First-principles data

Task: estimate the r2SCAN+D3(BJ)-ATM result for the point defect Cd_Lu in zircon lutetium vanadate (site fraction 1/8).
Answer: theoretical max. energy gap near EF 3.311 eV and theoretical energy separation between the highest filled and lowest empty states 0.000 eV
Measurements on undoped LuVO4 (I41/amd) find a band gap of 3.8 eV (single crystal).

Q: What does HSE06 give for the point defect V_S^{0} (next to 3 Cu and 1 In) in copper indium disulfide (space group R3m, #160) (simulation box of 28 atoms)?
A: The theoretical max. energy gap near EF is 1.109 eV and the theoretical energy separation between the highest filled and lowest empty states is 1.109 eV.
In the lab, undoped CuInS2 (I-42d) shows a band gap of 1.53 eV (bulk).

Q: What does HSE06 give for a neutral Ga vacancy (site 1 of 2) in In3Ga2Al3N8 (space group Cmm2) (32-atom cell) (remark: doubtful: a hybrid seldom loses a moment, so this one has probably kept a false state from its start)?
A: The theoretical max. energy gap near EF is 1.335 eV, the theoretical energy separation between the highest filled and lowest empty states is 0.000 eV, the M_tot per cell is 0.000 μB and the maximum atom-resolved spin moment is 0.000 μB.

Q: What does HSE06 give for P substituting for O in MgHOF (space group Pnma) (1 in 8)?
A: The theoretical max. energy gap near EF is 1.789 eV, the theoretical energy separation between the highest filled and lowest empty states is 1.789 eV and the M_tot per cell is 1 μB.

Q: What does r2SCAN give for CdHgZn2S4 (space group I-4)?
A: The theoretical max. energy gap near EF is 1.435 eV and the theoretical energy separation between the highest filled and lowest empty states is 1.435 eV.

Q: What does GW (G0W0@r2SCAN) give for Hg2Zn2S3Se (space group Pm)?
A: The theoretical max. energy gap near EF is 1.039 eV and the theoretical energy separation between the highest filled and lowest empty states is 1.039 eV.

Task: estimate the HSE06 result for BiGaO3 (space group Pmc21, #26).
Answer: theoretical max. energy gap near EF 3.656 eV and theoretical energy separation between the highest filled and lowest empty states 3.656 eV

Task: estimate the RS-DDH result for the point defect Se_i^{0} in KScSe2 (space group R-3m, #166) (simulation box of 28 atoms).
Answer: theoretical max. energy gap near EF 2.829 eV and theoretical energy separation between the highest filled and lowest empty states 2.829 eV

Task: estimate the r2SCAN0 result for Ba2LaTaO6 (space group C2/m).
Answer: theoretical max. energy gap near EF 6.196 eV and theoretical energy separation between the highest filled and lowest empty states 6.196 eV

Q: What does HSE06 give for the point defect B_Al in aluminium nitride (space group Fm-3m, #225) (site fraction 1/16)?
A: The theoretical max. energy gap near EF is 4.459 eV and the theoretical energy separation between the highest filled and lowest empty states is 4.459 eV.
Experiment gives undoped AlN (wurtzite, P63mc) a band gap of 6.1 eV (0 K).

Task: estimate the HISS result for the point defect O_i^{0} in strontium gallate (space group Ama2, #40) (simulation box of 42 atoms).
Answer: theoretical max. energy gap near EF 3.626 eV, theoretical energy separation between the highest filled and lowest empty states 3.626 eV, M_tot per cell 2 μB and maximum atom-resolved spin moment 1.468 μB
In experiments on undoped SrGa2O4 (phase not stated), the optical gap is 4.7 eV (optical absorption).

Task: estimate the HSE06 result for the point defect Sn_Ga (site 1 of 5) in Ga5Al2As5Sb2 (space group P1, #1) (site fraction 1/10).
Answer: theoretical max. energy gap near EF 0.964 eV and theoretical energy separation between the highest filled and lowest empty states 0.000 eV

Q: What does HSE06 give for FrSnTe3 (space group P-1)?
A: The theoretical max. energy gap near EF is 1.467 eV and the theoretical energy separation between the highest filled and lowest empty states is 1.467 eV.

Task: estimate the LDA result for MgZn5SSe5 (space group Pm, #6).
Answer: theoretical max. energy gap near EF 1.168 eV and theoretical energy separation between the highest filled and lowest empty states 1.168 eV

Task: estimate the TASK result for BaBi2O6 (space group P-31m, #162).
Answer: theoretical max. energy gap near EF 2.391 eV and theoretical energy separation between the highest filled and lowest empty states 2.391 eV
Experiment gives it a band gap of 2.6 eV (powder, 295 K, diffuse reflectance).

Task: estimate the HSE12s result for the point defect Cd_Bi (6-fold site) in Bi3SbO7 (space group P-1, #2) (site fraction 1/12).
Answer: theoretical max. energy gap near EF 2.571 eV, theoretical energy separation between the highest filled and lowest empty states 1.054 eV, M_tot per cell 1 μB and maximum atom-resolved spin moment 0.203 μB
As measured, undoped Bi3SbO7 (P-1) has a band gap of 2.71 eV (powder, UV-vis diffuse reflectance).

Task: estimate the PBEsol result for the point defect Cs_i^{0} in CsMg4PAs2 (space group P4/mmm, #123) (simulation box of 32 atoms).
Answer: theoretical max. energy gap near EF 0.892 eV and theoretical energy separation between the highest filled and lowest empty states 0.000 eV

Task: estimate the r2SCAN result for the point defect Ta_Pt (site 1 of 3) in platinous sulfide (space group P42/m, #84) (site fraction 1/16).
Answer: theoretical max. energy gap near EF 0.356 eV and theoretical energy separation between the highest filled and lowest empty states 0.000 eV
As measured, PtS (tetragonal, B17, P42/mmc) has a band gap of 0.64 eV (polycrystal, thermal gap, p-type).

Q: What does N12-SX give for the point defect V_O^{0} (site 2 of 3) in Lu2TiO5 (space group C2/c, #15) (simulation box of 32 atoms)?
A: The theoretical max. energy gap near EF is 2.681 eV and the theoretical energy separation between the highest filled and lowest empty states is 1.264 eV.

Task: estimate the HSE06+D3(BJ) result for the point defect O_S (site 2 of 3) in In6TeS3Se2 (space group P3m1, #156) (site fraction 1/9).
Answer: theoretical max. energy gap near EF 0.583 eV and theoretical energy separation between the highest filled and lowest empty states 0.583 eV

Task: estimate the r2SCAN result for Sr4Ta2PN5 (space group C2/c, #15) (widely separated impurity pair).
Answer: theoretical max. energy gap near EF 2.282 eV and theoretical energy separation between the highest filled and lowest empty states 2.282 eV

Q: What does r2SCAN give for Hf substituting for Ag in AgAlS2 (space group P3m1) (1 in 9)?
A: The theoretical max. energy gap near EF is 1.152 eV and the theoretical energy separation between the highest filled and lowest empty states is 0.000 eV.
As measured, undoped AgAlS2 (I-42d) has a band gap of 3.19 eV (single crystal, 300 K, thermoreflectance).

Task: estimate the r2SCAN+D3(BJ)-ATM result for chalcopyrite magnesium germanium diphosphide.
Answer: theoretical max. energy gap near EF 1.694 eV and theoretical energy separation between the highest filled and lowest empty states 1.694 eV
Experimentally, MgGeP2 (sphalerite, F-43m) has a band gap of 2.0 eV.

Q: What does LDA give for the point defect Hf_Ga in delafossite silver gallate (space group R-3m, #166) (14.3% Hf-doped)?
A: The theoretical max. energy gap near EF is 0.681 eV and the theoretical energy separation between the highest filled and lowest empty states is 0.000 eV.
As measured, undoped AgGaO2 (α, delafossite, R-3m) has a band gap of 2.38 eV.